We ran evGW0@PBEsol on Ag2SrGeCl6 in R3 and found that its calculated smallest direct gap is 4.886 eV.
We ran MS2 on GaB2NP2 in P3m1, #156 (remark: doubtful: it includes the strain energy of another functional's geometry) and found that its formation energy is -0.51 eV/atom.
When Sc5YN6 in Pmmm, #47 is calculated with PET-OMAD-S (machine-learned potential) (remark: without LO-TO splitting), the highest zone-center phonon is 647 cm-1.
When Hf2IrNi3 in R-3m, #166 is calculated with r2SCAN meta-GGA, the calculated band gap is 0.00 eV.
When NiSnO3 (nickel(II) stannate) in R-3, #148 (-1.5% axial strain in the [11-20] direction) is calculated with rigid-ion Morse (force field), the volume is 11.2 Å³/atom.
When Ti2VAg in P4_2/mmc, #131 is calculated with r2SCAN meta-GGA (remark: without LO-TO splitting), the highest zone-center phonon is 335 cm-1.
When As4S3O in P1, #1 ((001) plane strained biaxially by -1.5%) is calculated with HSE06+D3(BJ), the volume is 20.4 Å³/atom.
We ran HSE06+D3(BJ) on Pt2Pd2Te6SeS in Cm and found that its formation energy is -0.44 eV/atom.
When MgHf2Zn in P4mm, #99 is calculated with HSE06 hybrid DFT, the formation energy is -0.09 eV/atom.
We ran rVV10 on Ti4SnGeAs2Te4 in I-42m, #121 and found that its calculated band gap is 0.00 eV.
We ran DFT (PBEsol) on Hf3MoCN3 in Pm-3m, #221 and found that its bulk modulus is 285 GPa.
We ran HSE06 hybrid DFT on CsI3 in R-3m and found that its volume is 50.6 Å³/atom. Experiment gives CsI3 (Pnma) a volume of 47.45 Å³/atom (diffraction).
We ran r2SCAN+D3(BJ) on InGa2AlP3Sb in Cm, #8 and found that its electron effective mass is 0.16 m_e.
When Y2SnGe in Pm, #6 is calculated with r2SCAN meta-GGA, the volume is 25.2 Å³/atom.
We ran DFT (PBEsol) on Rb3NaCuI5 in Imm2 (remark: doubtful: the cell and its end members may not have kept one structure) and found that its energy of mixing from Rb3Na2I5 and Rb3Cu2I5 in the Immm structure is 23.66 meV/atom.
We ran r2SCAN+D3(BJ) on Sb2S2Se in R-3m (-2.25% biaxial strain in the (0001) plane, other dimensions held) (remark: doubtful) and found that its energy relative to the unstrained cell is 10.41 meV/atom.
We ran OFR2 on Ta3W2N5 in P-6m2 and found that its density of states within about 0.2 eV of the Fermi level is 0.360 states/eV per atom.
We ran r2SCAN meta-GGA on ZnInGaSeS2Te in P1 and found that its mean distance from S to its 3 nearest neighbours is 2.389 Å.
We ran r2SCAN meta-GGA on Y2InN in P6_3/mmc, #194 and found that its formation energy is -1.21 eV/atom.
When In3GaAlP5 in R3m, #160 is calculated with DFT-LDA, the volume is 22.8 Å³/atom.
When Rh2PdZn3 in P4/mmm, #123 (at p = 4 GPa) is calculated with BEEF-vdW, the calculated band gap is 0.00 eV.
When BaCu3In in I4mm, #107 is calculated with DFT (PBEsol) (remark: without LO-TO splitting), the highest zone-center phonon is 179 cm-1.
When Sc3InGaN5 in Imm2, #44 is calculated with DFT (PBEsol), the bulk modulus is 205 GPa.
When L12 Mn3Pt in Pm-3m, #221 (-1.2% axial strain in the [110] direction) is calculated with HSE06 hybrid DFT, the volume is 16.1 Å³/atom. Experimentally, unstrained Mn3Pt (Pm-3m) has a volume of 14.08 Å³/atom (diffraction).
When Zr3C2 in P-3m1, #164 ((11-20) plane strained biaxially by +0.75%) is calculated with HSE06 hybrid DFT (remark: without LO-TO splitting), the highest zone-center phonon is 578 cm-1.
When LiNbRhTl in F-43m, #216 is calculated with DFT-LDA, the formation energy is -0.24 eV/atom.
When Ga3BP4 in R3m, #160 is calculated with HSE06 hybrid DFT, the volume is 18.2 Å³/atom.
When Ca2MgN6C6O6 in R-3 is calculated with MACE-MPA-0 (machine-learned potential), the elastic constant C44 is 11.87 GPa and the Poisson's ratio (Hill average) is 0.322.
We ran PBEsol+D3 on SnGe3C2 in P3m1, #156 and found that its calculated band gap is 0.00 eV.
When Nb4B2SnS in P-6m2, #187 is calculated with HSE06 hybrid DFT, the density of states within about 0.2 eV of the Fermi level is 0.316 states/eV per atom.
When Na2SiN2 in C2/m, #12 is calculated with PET-OMat-S (machine-learned potential), the shear modulus (Hill average) is 13.15 GPa, the Young's modulus (Hill average) is 35.68 GPa and the Poisson's ratio (Hill average) is 0.356.
We ran HSE06 hybrid DFT on NiCN2 (nickel cyanamide) in R-3m, #166 ((0001) plane strained biaxially by -4.5%) and found that its strain normal to the (0001) plane is 1.962 %.